compound & space group & case & observed & method & result \\
\hline
MgCdZn2O4 & Cmmm & +0.75% shear strain between [010] and [001] & - & DFT-HSE06 & theoretical band-gap energy 2.5 eV \\
FeV & Pm-3m & - & volume = 12.32 Å³/atom (diffraction) & DFT (LDA) & mean atomic volume 11 Å^3/atom \\
PdTl$_{2}$Br$_{6}$ & Fm-3m & - & - & rMS-RPBEl & formation energy -0.5 eV atom⁻¹ \\
SrPt5 & P6/mmm & - & - & LAK & theoretical band-gap energy 0.0 eV \\